With PBEsol0, we obtain for Al₂GaN₃ (P3m1, trigonal) a calculated Eg of 4.78 eV. Experiment gives Al2GaN3 (alloy, P63mc) a band gap of 4.87 eV (film, optical transmittance and reflectance). With AM05, we obtain for clinocervantite (antimony(III,V) oxide) (+3% axial strain in the [100] direction) a calculated Eg of 2.17 eV. Measurements on unstrained SbO2 (phase not stated) find an optical gap of 2.95 eV (UV spectroscopy). With PBE, we obtain for CoCuMg₁₄O₁₆ (P4/mmm, tetragonal) (ε_biax = -4.5% in the (001) plane, all other strains zero) a calculated Eg of 0.00 eV. With PBE0@PBE, we obtain for antifluorite dilithium telluride (Fm3̄m, cubic) (+2.25% strain along [001], no Poisson relaxation) a calculated Eg of 3.80 eV. Calculations on InLaSTe (R3m, rhombohedral) with PBE yield a calculated Eg of 1.10 eV. Calculations on Al₃P₂As (P3m1, trigonal) with GW (G₀W₀@LDA) yield a calculated Eg of 1.80 eV. Calculations on PtSnS₄ (P3̄m1, trigonal) (ε_biax = +2% in the (0001) plane, all other strains zero) with HSE06 yield a calculated Eg of 1.17 eV. Calculations on Ga₂S₂Te (I4₁md, tetragonal) with revTPSS yield a calculated Eg of 2.23 eV. Calculations on ordered Sn₀.₂₅Si₀.₇₅O₂ (Cmmm, orthorhombic) (+2.4% axial strain in the [100] direction) with HSE06@PBE yield a calculated Eg of 5.25 eV. Calculations on Hf₂PbBaO₆ (Pmm2, orthorhombic) with HSE06 yield a calculated Eg of 4.89 eV. With r2SCAN, we obtain for Mo₂W₂TaC₅ (P3m1, trigonal) (P3m1 site ordering, fraction of unlike pairs = 20%) a calculated Eg of 0.00 eV. Calculations on ordered In₀.₅Ga₀.₅P₀.₆₂₅As₀.₃₇₅ (Cm, monoclinic) (-0.8% axial strain in the [010] direction) with HSE06 yield a calculated Eg of 1.10 eV.